We ran HSE06@PBE on tetragonal CaF2 (P4_2/mnm, No. 136) (pressurized to 2.5 GPa) and found that its computed direct gap Eg,dir is 9.266 eV. In the lab, CaF2 (fluorite, Fm-3m) at ambient pressure shows a smallest direct gap of 11.7 eV (single crystal, Γ15-Γ1 interband transition, above exciton peak, reflection spectra).
We ran SevenNet-l3i5 (machine-learned potential) on wurtzite InAs (P63mc) (+2.4% biaxial strain in the (11-20) plane, other dimensions held) and found that its wavenumber of the lowest-lying optical phonon at the Brillouin zone centre (negative if imaginary) is 50.28 cm-1.
When La2CoSiO6 (P4/mmm) is calculated with MACE-MPA-0 (machine-learned potential), the mean atomic volume is 11.4 Å³ per atom.
When tetragonal W2B (I4/mcm, No. 140) ((001) in-plane biaxial strain of -3%) is calculated with AM05, the computed VBM–CBM gap is 0.00 eV. As measured, unstrained W2B (I4/mcm) has a band gap of 0 eV (a metal, no gap).